Calculations on zinc-blende GaAs in F-43m with PBE yield an average volume per atom of 24 Å³ per atom. When it is measured, the volume is 22.59 Å³/atom (diffraction).
Calculations on L12 PdNi3 with PBE yield an average volume per atom of 12 Å³ per atom.
Calculations on GaAl2N3 in P63mc with PBE yield an average volume per atom of 11 Å³ per atom.
Calculations on ZnSn5O6 in P-3m1, trigonal with PBEsol yield an average volume per atom of 15 Å³ per atom.
Calculations on InScY2N4 in P4mm, tetragonal with LDA yield an average volume per atom of 13 Å³ per atom.
With PBE, we obtain for GaAlAsSb in Pmm2 an average volume per atom of 27 Å³ per atom.
Calculations on NiCoSi2 in Pmn2_1, orthorhombic with SevenNet-l3i5 (machine-learned potential) (remark: doubtful: it relaxed to a cell whose proportions differ from the given one's by over 8%) yield an average volume per atom of 12 Å³ per atom.
With PBEsol, we obtain for ZnSnSeTe in P3m1, trigonal an average volume per atom of 31 Å³ per atom.
With Stillinger-Weber (force field), we obtain for Hg5S4Se in Cm, monoclinic an average volume per atom of 26 Å³ per atom.
Calculations on rock-salt LuS in Fm-3m, cubic with PBE+D3 yield an average volume per atom of 19 Å³ per atom. In the lab, it shows a volume of 19.21 Å³/atom (diffraction).
Calculations on Ir2NiRhAl8 in C222 with PBE yield an average volume per atom of 16 Å³ per atom.
Calculations on AlIn4Sb2As3 in R3m, rhombohedral with PET-OMAD-S (machine-learned potential) yield an average volume per atom of 30 Å³ per atom.
With r2SCAN, we obtain for tetragonal SiS2 in I-42d, tetragonal (+0.75% isotropic strain within the (001) plane) an average volume per atom of 22 Å³ per atom. In experiments on unstrained SiS2 (I-42d), the volume is 21.34 Å³/atom (diffraction).
With RPBE, we obtain for cubic SrF2 in Fm-3m, cubic an average volume per atom of 18 Å³ per atom. Measurements on it find a volume of 16.26 Å³/atom (diffraction).
Calculations on CoTiSi in P-62m, hexagonal with PBEsol yield an average volume per atom of 13 Å³ per atom.
With PET-OMat-S (machine-learned potential), we obtain for Cs2NaInCl6 in Fm-3m an average volume per atom of 31 Å³ per atom.
With MACE-MPA-0 (machine-learned potential), we obtain for Hf2N2O in C2/m, monoclinic an average volume per atom of 12 Å³ per atom.
With PBEsol, we obtain for SbGaAl2N4 in Pm, monoclinic an average volume per atom of 12 Å³ per atom.
With PET-OMat-S (machine-learned potential), we obtain for PdNiSi2 in Pmn2_1, orthorhombic an average volume per atom of 14 Å³ per atom.
With AM05+U, we obtain for sulvanite NbCu3S4 (+2% strain applied along the [001] axis) an average volume per atom of 21 Å³ per atom. Measurements on unstrained NbCu3S4 (P-43m) find a volume of 20.80 Å³/atom (294 K, diffraction).
Calculations on rock-salt AlSb with revTPSS yield an average volume per atom of 23 Å³ per atom. When AlSb (F-43m) is measured, the volume is 28.86 Å³/atom (diffraction).
With LDA, we obtain for MoPtSe2Te2 in P-6m2, hexagonal an average volume per atom of 21 Å³ per atom.
Calculations on FeNdB3C in Pbam, orthorhombic with PBE yield an average volume per atom of 10 Å³ per atom.
With PBE, we obtain for Zn2SSe in P-4m2, tetragonal (+1.5% isotropic strain within the (001) plane) an average volume per atom of 22 Å³ per atom.
With PET-MAD-S 1.6 (machine-learned potential), we obtain for Ca2Li2SbAs in Pmm2, orthorhombic (+1.2% strain applied along the [100] axis) an average volume per atom of 24 Å³ per atom.
With PET-MAD-S 1.6 (machine-learned potential), we obtain for Sc2InP3 in P-6m2 (at 5 GPa) an average volume per atom of 19 Å³ per atom.
Calculations on AlGa2As3 in Imm2, orthorhombic (+1.6% strain applied along the [010] axis) with GFN1-xTB (tight binding) yield an average volume per atom of 23 Å³ per atom.
Calculations on Pd2LiBi in Pm-3m with SevenNet-0 (machine-learned potential) yield an average volume per atom of 18 Å³ per atom.
Calculations on Pt6GeSi in P4/mmm, tetragonal (external pressure of 1.5 GPa) with PBEsol yield an average volume per atom of 15 Å³ per atom.
With PBE, we obtain for VTiO4 in Cmmm, orthorhombic an average volume per atom of 10 Å³ per atom.
With PBEsol, we obtain for MgCd2ZnO4 in Pm (+2% uniaxial strain along [001]) an average volume per atom of 14 Å³ per atom.
With PET-OMat-S (machine-learned potential), we obtain for NbSiC2 in P3m1, trigonal an average volume per atom of 12 Å³ per atom.